DFT results

| Formula | Symmetry | Case | experimental value | Method | Computed electronic band gap [eV] |
|---|---|---|---|---|---|
| niobium tungsten sulfide (NbWS4) | Pmma | - | - | rev-vdW-DF2 | 0.0 |
| orthorhombic MgSiN2 | - | (010) surface plane, 9.7 Å thick film | bulk MgSiN2 (Pna21): band gap = 5.6 eV (X-ray emission and absorption) | HSE06@PBE | 4.2 |
| MoNi intermetallic | P4/mmm | (110) surface plane, 9.2 Å thick film | - | GGA-PBEsol | 0.0 |
| aluminum antimonide (AlSb) | R-3m | - | AlSb (F-43m): band gap = 1.58 eV (indirect) | rev-vdW-DF2 | 0.0 |
| iridium nickel germanide (IrNiGe2) | P21/m | (010) surface plane, 3.6 Å thick film | - | GGA-PBEsol | 0.0 |
| scandium indium nitride (Sc3In2N5) | Immm | (010) surface plane, 9.1 Å thick film | - | rev-vdW-DF2 | 1.3 |
| orthorhombic TiNiSi | Pnma | (010) surface, 3.6 Å film | - | GGA-PBE | 0.0 |
| gallium indium oxide (GaInO3) | R-3 | - | GaInO3 (β-Ga2O3 type, C2/m): band gap = 3.3 eV (approximate) | HSE06@PBE | 3.3 |
| indium gallium selenide (InGaSe2) | R3m | isolated sheet, 3L | - | HSE | 1.5 |
| Sn2GeN4 | P21/m | - | - | GGA-PBEsol | 0.5 |
| GaAl3Sb2As2 | Amm2 | - | - | optB88-vdW | 0.5 |
| Y5Ru2 intermetallic | C2/c | (001) surface plane, 10.7 Å thick film | - | GGA-PBE | 0.0 |
| Li2FCl | P3m1 | (11-20) surface plane, 10.7 Å thick film | - | r²SCAN0+D4 | 8.0 |
| Mg5HgSTe5 | Cm | - | - | HSE06@PBE | 2.3 |
| baddeleyite (ZrO2) | - | (010) surface plane, 5.2 Å thick film | bulk ZrO2 (P21/c): band gap = 5.5 eV | HSE06@PBE | 3.7 |
| BiSbSe3 | R3m | isolated sheet, number of layers: 1 | - | PBE+D3(BJ) | 0.7 |